Simulation summary

When MgCo6Si4Ge2 [P3m1] is calculated with DFT-LDA, the electronic DOS in a window of about ±0.4 eV centered on the Fermi energy is 0.510 states/eV per atom. We ran DFT-LDA on rock-salt magnesia and found that its calculated largest energy gap near the Fermi level is 4.399 eV and its calculated E_LUMO − E_HOMO is 4.399 eV. When it is measured, the band gap is 8.0 eV (rock-salt, approximate value). When a (010)-oriented NiAsP surface [Pca21] (5.6 Å film) is calculated with DFT (PBEsol), the γ_surf is 0.92 J/m^2. When a freestanding sheet of P-gold monobromide (4 layers) is calculated with r²SCAN+D3(BJ), the ionization energy is 5.51 eV. When a neutral Fe vacancy in Fe3Ag [Pm-3m] (32-atom cell) is calculated with DFT (PBEsol), the average outward displacement of the defect's nearest neighbors is -0.004 Å and the largest displacement magnitude among host-lattice atoms is 0.173 Å. When a (11-20)-oriented Ga2Al3AsSb4 surface [R3m] (8.6 Å film) is calculated with DFT (PBEsol), the ionization energy is 4.83 eV. We ran DFT (PBEsol) on the (11-20) surface of CrMoCN [P-6m2] (6.9 Å film) (remark: doubtful) and found that its γ_surf is 3.24 J/m^2. We ran SCAN on HfZr3Si8 [C222] and found that its electronic DOS in a window of about ±0.4 eV centered on the Fermi energy is 0.317 states/eV per atom. We ran PET-OMAD-S (machine-learned potential) on a (001)-oriented NbPS surface [Immm] (12.0 Å film) and found that its γ_surf is 1.42 J/m^2. We ran DFT (PBE) on a (11-20)-oriented In2NP surface [P3m1] (9.7 Å film) and found that its γ_surf is 0.35 J/m^2. We ran LDA+U on Sn2ZrTiO6 [P4mm] and found that its atomic volume is 13.1 Å³/atom. We ran PET-OMAD-S (machine-learned potential) on the point defect Ga_Sn in NbSnS2 [P63/mmc] (1 in 8) and found that its substitution energy is 0.26 eV. We ran SevenNet-0 (machine-learned potential) on the point defect Sc_Ca (next to 1 Ge and 3 Si) in Sr2Ca2SiGe [Pmn21] (1 in 8) and found that its substitution energy is -0.08 eV. We ran DFT (PBE) on a (11-20)-oriented CdCoTe2 surface [R3m] (6.4 Å film) (remark: not the ground state) and found that its total magnetic moment per atom is 0.58 μB per atom. When a (001)-oriented CoWP surface [Pnma] (13.5 Å film) is calculated with DFT (PBE), the electronic DOS in a window of about ±0.2 eV centered on the Fermi energy is 0.676 states/eV per atom. When a (010)-oriented InGaPAs surface [Cm] (10.3 Å film) is calculated with PW91, the ionization energy is 5.00 eV. We ran vdW-DF on the point defect Fe_Bi (site 3 of 4) in Bi2Se [P-3m1] (4.17% Fe) and found that its electronic DOS in a window of about ±0.4 eV centered on the Fermi energy is 0.512 states/eV per atom, its spin polarisation in the vicinity of the Fermi level is -9.68 %, its net magnetic moment of the simulation cell (spin only) is 2.586 Bohr magnetons and its maximum atom-resolved spin moment is 2.645 Bohr magnetons. When Mo substituting for Ti in C54 TiSi2 [Fddd] (1 in 12) is calculated with r2SCAN meta-GGA, the electronic DOS in a window of about ±0.4 eV centered on the Fermi energy is 0.299 states/eV per atom. When the (111) surface of cubic BaCl2 [Fm-3m] (4.2 Å film) is calculated with r2SCAN meta-GGA, the E_vac − E_CBM is 1.47 eV. We ran PET-OMAD-S (machine-learned potential) on a freestanding sheet of Bi2Sb2Te5Se and found that its mixing energy relative to isostructural BiSbTe3 and BiSbSe3 sheets is 6.252 meV/atom. We ran MACE-MPA-0 (machine-learned potential) on WGeSi [I4mm] and found that its minimum optical phonon frequency ω_min at the Γ point (imaginary modes negative) is 151.1 cm⁻¹. We ran PET-OMat-S (machine-learned potential) on Ca2ZnCoSi4O12 [C2] and found that its Voigt–Reuss–Hill shear modulus is 49.23 GPa, its Young's modulus (Voigt–Reuss–Hill average) is 126.3 GPa, its max. Γ phonon freq. (computed cell) is 1004 cm⁻¹ and its mixing energy relative to CaCoSi2O6 and CaZnSi2O6 in the C2/c structure is 0.470 meV/atom. When a freestanding sheet of HfZr2Se6 [R-3] (4 layers) is calculated with PBE+D3(BJ), the cleavage energy is 0.47 J/m^2. When MgIn2Se4 [R-3m] is calculated with rev-vdW-DF2, the lattice constant a is 4.096 Å and the lattice parameter c is 39.89 Å. Experiment gives MgIn2Se4 (R-3m) a = 4.03, c = 39.7 Å. We ran r2SCAN meta-GGA on a (100)-oriented PtCu3 surface [P2/m] (4.2 Å film) and found that its electronic DOS in a window of about ±0.2 eV centered on the Fermi energy is 0.637 states/eV per atom. When the point defect Pb_Ti (site 2 of 2) in HfTi3N4 [Cmmm] (16.7% Pb) is calculated with r2SCAN meta-GGA, the electronic DOS in a window of about ±0.4 eV centered on the Fermi energy is 0.480 states/eV per atom. We ran r2SCAN meta-GGA on Ga substituting for Si (next to 3 Ge, 2 Si and 5 W) in W3GeSi5 [Fmm2] (1 in 15) (remark: doubtful: it includes the strain energy of another functional's geometry) and found that its substitution energy is 0.44 eV. When a freestanding sheet of HfPtS4 [P2/m] (2 layers) is calculated with r²SCAN+D3(BJ) (remark: doubtful: the cells may differ in a second way, such as a distortion that only some of them made, so their differences needn't come from the stated change), the ionization energy is 6.47 eV. We ran r2SCAN meta-GGA on the point defect Sn_As in Sb3AsSe3 [R3m] (1 in 4) and found that its lattice constant a is 10.75 Å, its lattice parameter c is 7.031 Å, its average bond length at the dopant site (3 nearest neighbors) is 2.634 Å and its lattice volume change on a per-atom basis is -1.084 %. When the (0001) surface of α-quartz SiO2 [P3121] (5.5 Å film) is calculated with DFT-LDA, the E_vac − E_CBM is 4.64 eV. In experiments on SiO2 (amorphous), the electron affinity is 0.9 eV (300 K, approximate). We ran r2SCAN meta-GGA on a (11-20)-oriented HgZnSeTe surface [R3m] (6.6 Å film) and found that its E_vac − E_CBM is 4.08 eV. We ran PET-MAD-S 1.6 (machine-learned potential) on Sn2SSe2Te [Pm] (remark: doubtful: it includes the strain energy of another functional's geometry) and found that its formation enthalpy is -0.34 eV/atom.